crystal; space group; system; functional; remark; result; expt.
La3GaN; Pm-3m; -; r2SCAN meta-GGA; -; "density 6.38 g/cm3; energy relative to competing phases -34 meV per atom; cohesive energy of the solid 4.84 eV per atom; D(EF) 0.45 per eV per atom"; -
Zn(OH)F; Pnma; -; r2SCAN meta-GGA; -; formation enthalpy -1.82 eV per atom; -
Sr4CuFeGe2O12; P4/mmm; -; r2SCAN meta-GGA; -; formation enthalpy -2.17 eV per atom; -
BeCdZn2P8; C2; -; r²SCAN+rVV10; -; "density 3.55 g/cm3; energy relative to competing phases 29 meV per atom; cohesive energy of the solid 3.35 eV per atom"; -
CsZr6GaSi9Te2; P-4m2; -; r²SCAN+rVV10; -; magnetization M 0.00 μB/atom; -
Y3Zr2Sn2Sb; Cmcm; -; r2SCAN meta-GGA; -; bulk modulus B 84 GPa; -
FePtGa2; P21; -; r2SCAN meta-GGA; -; formation enthalpy -0.34 eV per atom; -
Zr2B3H; R-3m; -; r2SCAN meta-GGA; -; "density 5.99 g/cm3; cohesive energy of the solid 6.33 eV per atom; D(EF) 0.112 per eV per atom"; -
Tc9Al8Ge10; I4mm; -; DFT (PBEsol); -; bulk modulus B 188 GPa; -
NaInTe2; R-3m; -; HSE06 with spin-orbit coupling; -; "offset of the lowest direct bandgap above the fundamental bandgap (HSE06 hybrid functional with spin–orbit interaction) 0.37 eV; spin–orbit lowering of the HSE06 gap Eg 0.18 eV"; -
ReO3-type AlF3; -; -; r2SCAN meta-GGA; -; bulk modulus B 136 GPa; AlF3 (R-3c): bulk modulus = 53.06 GPa (powder, 295 K, diamond-anvil X-ray diffraction)
Cu2WTe4; I-42m; neutral vacant Cu site; r2SCAN meta-GGA; -; M_tot(with vacancy) − M_tot(pristine) 0.00 Bohr magnetons; -
orthorhombic BeSiN2; -; -; DD-r²SCANH; -; calculated bandgap energy 7.54 eV; -
MnHf2N4; P63/mmc; -; r2SCAN meta-GGA; -; "elastic shear modulus 66 GPa; E-modulus 181 GPa"; -
(001)-oriented AgNb2F12 surface; P-1; -; r²SCAN+rVV10; -; "semilocal IP 9.28 eV; electron affinity (semilocal DFT) 7.94 eV"; -
YGe3; Cmcm; (101) surface; r2SCAN meta-GGA; perhaps lowered by a distortion; γ_surf 0.98 J/m2; -